{"formula": "LuCuS2", "sg": "P3m1, No. 156", "case": "(11-20) slab, 7.6 Å film", "xc": "PBE", "theoretical minimum direct band gap [eV]": 1.867}
{"formula": "rutile MgF2", "sg": "P42/mnm", "xc": "LDA", "theoretical minimum direct band gap [eV]": 6.732, "expt.": "band gap = 12.0 eV"}
{"formula": "lithium niobite", "sg": "P6_3/mmc, No. 194", "case": "(11-20) slab, 7.2 Å film", "xc": "HSE06", "theoretical minimum direct band gap [eV]": 1.007}
{"formula": "diamond cubic Si", "sg": "Fd-3m", "case": "(001) surface, 8.2 Å film, hydrogen-capped", "xc": "PBE", "theoretical minimum direct band gap [eV]": 1.501, "expt.": "bulk Si (Fd-3m): smallest direct gap = 3.5 eV (298 K, at zone centre)"}
{"formula": "Cd4HgS5", "sg": "R3m", "case": "(11-20) surface, 6.2 Å film", "xc": "PBEsol+D3(BJ)", "theoretical minimum direct band gap [eV]": 1.748}
{"formula": "CsReN2F2", "sg": "C2/c, No. 15", "case": "(0 0 1) slab, 6.1 Å film", "xc": "PBEsol", "theoretical minimum direct band gap [eV]": 1.713}
{"formula": "cesium triiodide", "sg": "Pnma, No. 62", "case": "(0 0 1) slab, 5.2 Å film", "xc": "HSE06", "theoretical minimum direct band gap [eV]": 3.069, "expt.": "bulk CsI3 (Pnma): band gap = 1.79 eV (single crystal)"}
{"formula": "TaVO5", "sg": "P2_1/m, No. 11", "case": "(0 1 0) slab, 9.3 Å film", "xc": "PBE+U", "theoretical minimum direct band gap [eV]": 1.412}
{"formula": "ordered In0.4Ga0.6P", "sg": "Imm2, No. 44", "xc": "PBE", "theoretical minimum direct band gap [eV]": 0.889, "expt.": "In0.4Ga0.6P (alloy, F-43m): band gap = 1.85 eV (approximate, 30-35 nm film made by In ion implantation into GaP(111) and annealing)"}
{"formula": "ordered Sn0.5Ge0.5Se", "sg": "Pmc2_1, No. 26", "case": "two-dimensional crystal, 2 layers", "xc": "SCAN", "theoretical minimum direct band gap [eV]": 1.114}
{"formula": "ordered CdS0.25Se0.75", "sg": "Cm, No. 8", "xc": "HSE06@PBE", "theoretical minimum direct band gap [eV]": 1.387}
{"formula": "Ga5P2As3", "sg": "Cm", "xc": "GLLB-SC", "theoretical minimum direct band gap [eV]": 1.735, "expt.": "GaAs0.6P0.4 (alloy, F-43m): band gap = 1.91 eV (300 K)"}
{"formula": "ordered SnS1.5Se0.5", "sg": "Pm, No. 6", "xc": "HSE06@PBE", "theoretical minimum direct band gap [eV]": 1.787}
{"formula": "CdI2-type hafnium disulfide", "case": "two-dimensional crystal, 2 layers", "xc": "PBE0@PBE", "theoretical minimum direct band gap [eV]": 3.731}
{"formula": "Ga3AlN2P2", "sg": "Cm", "case": "(010) surface, 7.0 Å film", "xc": "HSE06@PBE", "theoretical minimum direct band gap [eV]": 2.628}
{"formula": "InAlO3", "sg": "R3m", "case": "(11-20) surface, 4.9 Å film", "xc": "PBEsol", "theoretical minimum direct band gap [eV]": 1.294}